Simulation summary

rock salt potassium chloride (space group Fm-3m, #225)
functional: PBEsol
remark: without LO-TO splitting
highest zone-center phonon: 139 cm-1
experiment: highest zone-centre phonon = 145.4 cm⁻¹

NbTaHfC<sub>3</sub> (space group I4mm, #107)
functional: SevenNet-l3i5 (machine-learned potential)
shear modulus (Hill average): 164.2 GPa
Young's modulus (Hill average): 411.7 GPa
elastic constant C11: 491.4 GPa
elastic constant C12: 235.1 GPa
elastic constant C13: 114.5 GPa
elastic constant C33: 599.9 GPa

V<sub>2</sub>Nb<sub>2</sub>Ba<sub>5</sub>O<sub>15</sub> (space group P-3m1, #164)
functional: PBE+U
volume: 14.2 Å³/atom

Ga3AlN2P2 (space group Cmm2), +1.2% biaxial strain in the (001) plane
functional: PBEsol
volume: 15.4 Å³/atom

MoWSe<sub>4</sub> (space group P-3m1, #164), ε<sub>biax</sub> = +1.5% in the (0001) plane
functional: GFN1-xTB (tight binding)
remark: doubtful: it relaxed to a cell whose proportions differ from the given one's by over 8%
computed band gap: 0.78 eV
experiment: Mo0.5W0.5Se2 (monolayer, P63/mmc): optical gap = 1.57 eV (monolayer, 300 K, photoluminescence)

CuCrHfSe4 (space group P2/m)
functional: PET-OMat-S (machine-learned potential)
remark: without LO-TO splitting
highest zone-center phonon: 252 cm-1

trigonal Y2MnSe4 (space group P3m1), at 1.5 GPa
functional: MS2
largest spin moment on one atom: 4.219 μB

Ga<sub>2</sub>AlIn<sub>3</sub>P<sub>6</sub> (space group P31m, #157), ε<sub>biax</sub> = +1% in the (0001) plane
functional: PBEsol
lattice constant a: 6.982 Å
lattice constant c: 6.559 Å
density: 4.178 g/cm³
mean distance to the nearest neighbour: 2.416 Å
shortest distance from Ga to its first shell of neighbours: 2.362 Å
longest distance from Ga to its first shell of neighbours: 2.433 Å